Calculated properties

When TiTa2Nb2N5 (C2/m) is calculated with r²SCAN+SOC, the computed band gap is 0.00 eV.
When a Ge-for-As substitution (Ge_As) (next to 3 Al and 1 Ga) in CuPt-ordered GaAlAs2 (1-in-14 replacement) is calculated with DFT-PBE, the lattice constant a is 4.065 Å, the lattice constant c is 20.03 Å, the mean distance from the doped site to its 4 nearest neighbours is 2.468 Å and the change in volume per atom is 0.415 %.
When the (10-10) surface of WCu5 (P6322) (thickness t = 7.8 Å) is calculated with DFT (r2SCAN), the density of states within about 0.2 eV of the Fermi level is 0.775 states/eV per atom.
When MgCd2Te3 (Imm2) is calculated with HSE06@PBE, the computed smallest direct gap is 2.015 eV.
We ran DFT (r2SCAN) on a neutral O vacancy (V_O) (site 5 of 5) in tavorite LiHFePO5 (36-atom cell, chemical potentials of the pure elements) (remark: not the ground state; doubtful: it includes the strain energy of another functional's geometry) and found that its defect formation energy is 5.29 eV.
When Na3Li3Sb2 (P3m1) is calculated with DFT-PBE, the volume is 24.9 Å³ per atom.
When Mn2FeNi (P4/mmm) is calculated with DFT (r2SCAN), the density of states within about 0.2 eV of the Fermi level is 0.496 states/eV per atom, the mean Fermi velocity is 2.551 10⁵ m/s, the spin polarisation near the Fermi level is 67.61 % and the largest spin moment on one atom is 3.349 μB.
We ran r²SCAN+D4 on a free-standing 2D crystal of Sb4S3Te3 (Cm) (3L) (remark: doubtful) and found that its ionization potential is 5.73 eV.
We ran EAM (force field) on the (10-10) surface of hcp Ag (P63/mmc) (thickness t = 4.9 Å) and found that its surface energy is 0.65 J/m². Experimentally, Ag (Fm-3m) has a mean surface energy of 1.14 J/m² (crystal-vapor).
We ran PET-MAD-S 1.6 (machine-learned potential) on InGa2Al2As5 (R3m) and found that its lowest optical phonon at the zone centre (negative if imaginary) is 40.63 cm⁻¹.
When wurtzite MgO (P63mc) is calculated with SevenNet-0 (machine-learned potential), the volume is 12.2 Å³ per atom. In experiments on MgO (Fm-3m), the volume is 9.34 Å³/atom (296 K, diffraction).
We ran DFT-PBEsol on the (100) surface of IrCo2Pt (I-4m2) (thickness t = 3.7 Å) and found that its mean distance to the nearest neighbour is 2.440 Å, its distance between the film's outermost nuclei is 2.102 Å and its shortest distance between two atoms is 2.398 Å.
When a film with its surfaces parallel to the (010) planes of SnSiO4 (thickness ≈ 9 Å, indexed as {100} in the underlying tetragonal cell) is calculated with hybrid DFT (HSE06), the computed smallest direct gap is 3.761 eV.
When a free-standing 2D crystal of Nb3MoO8 is calculated with DFT-PBEsol, the computed band gap is 0.00 eV.
When the (110) surface of B2 WMo (Pm-3m) (thickness t = 13.5 Å) is calculated with EAM (force field), the surface energy is 2.39 J/m².
We ran HSE06@PBE on a free-standing 2D crystal of ZnCl2 (R-3m) (2L) and found that its electron affinity is 3.00 eV.
When the (11-20) surface of GaAlSb2 (P3m1) (thickness t = 8.8 Å) is calculated with PBE0@PBE, the computed smallest direct gap is 2.457 eV.
When GaSbSe2Te (R3m) is calculated with PBE+D3 (remark: doubtful: it includes the strain energy of another functional's geometry), the energy of formation is -0.26 eV per atom.
When a vanadium-for-Ti substitution in TiNiSi (P4/nmm) (doped with 12.5% vanadium) is calculated with DFT-PBE, the lattice constant a is 3.594 Å, the lattice constant c is 6.198 Å, the mean distance from the doped site to its 9 nearest neighbours is 2.666 Å and the change in volume per atom is -1.005 %.
When an Al-for-Sn substitution (Al_Sn) in D019 Ni3Sn (1-in-6 replacement) is calculated with MACE-MPA-0 (machine-learned potential), the substitution energy is -0.85 eV.
We ran DFT-PBE on a neutral N vacancy (V_N) (site 3 of 3) in Hf3Zr3CN5 (P2/m) (simulation box of 24 atoms) and found that its density of states within about 0.4 eV of the Fermi level is 0.297 states/eV per atom.
When orthorhombic ZnSb is calculated with HSE06@PBE (remark: doubtful: the step to a band edge, which was taken from another method's bands, may not hold here), the computed smallest direct gap is 0.804 eV.
When the (110) surface of thortveitite-type Y2Si2O7 (thickness t = 10.8 Å) is calculated with HSE06@PBE, the computed band gap is 5.86 eV.
When a free-standing 2D crystal of Bi4SSe5 (C2/m) (2L) is calculated with PBE+D3(BJ), the mean distance to the nearest neighbour is 2.886 Å, the height between the outermost atoms is 16.49 Å and the mean spacing of the layers is 9.486 Å.
When a (111) film of CdF2 (about 10 Å thick, with H for the outermost F) is calculated with DFT (r2SCAN), the ionization potential is 5.87 eV.
When a neutral Hf vacancy (V_Hf) in HfZrW4 (F-43m) (24-atom cell, chemical potentials of the pure elements) is calculated with DFT-PBE, the defect formation energy is 6.30 eV.
When C3Si3N8 (Pm) is calculated with DFT-PBEsol, the lattice constant a is 6.924 Å, the lattice constant b is 2.669 Å and the lattice constant c is 7.065 Å.
When the (0001) surface of corundum-type Ga2O3 (thickness t = 4.5 Å) is calculated with PBE+D3 (remark: doubtful: it includes the strain energy of another functional's geometry), the surface energy is 1.25 J/m².
When the (001) surface of CuAl4 (Immm) (thickness t = 21.1 Å) is calculated with DFT (LDA), the computed band gap is 0.00 eV.
We ran DFT-PBE on the (11-20) surface of PtNiAl3 (P3m1) (6.2 Å film) and found that its mean distance to the nearest neighbour is 2.468 Å, its distance between the film's outermost nuclei is 4.247 Å and its shortest distance between two atoms is 2.404 Å.
When siderite (FeCO3) (R-3c) is calculated with DFT-PBEsol, the volume is 9.4 Å³ per atom. As measured, it has a volume of 9.76 Å³/atom (diffraction).
We ran DFT (LDA) on GaInN2 (C2/m) and found that its computed band gap is 0.37 eV. As measured, In0.5Ga0.5N (alloy, wurtzite, P63mc) has a band gap of 1.75 eV (film, 295 K, optical absorption).